{"compound": "PtCuTe4", "space_group": "P2/m, monoclinic", "system": "neutral vacancy on the Te sublattice (next to 1 Cu and 2 Pt), supercell size: 48 atoms, reference: pure elements", "method": "PET-MAD-S 1.6 (machine-learned potential)", "formation energy [eV]": 1.13}
{"compound": "In6GaP7", "space_group": "R3, rhombohedral", "method": "PBEsol+D3(BJ)", "calculated largest energy gap near the Fermi level [eV]": 0.660, "calculated E_LUMO − E_HOMO [eV]": 0.660}
{"compound": "ordered Hf0.5Ti1.5VSi2Ge", "space_group": "Pmm2, orthorhombic", "method": "TM", "electronic density of states near the Fermi level (within about 0.4 eV) [states/eV per atom]": 0.649}
{"compound": "Mn2AlB2 MAB phase", "method": "PBEsol", "a [angstrom]": 2.870, "unit-cell edge length b [angstrom]": 11.00, "c-axis length [angstrom]": 2.797, "measured": "a = 2.921, b = 11.071, c = 2.897 Å (single crystal, 296 K, single-crystal X-ray diffraction, on the paper's own axes)"}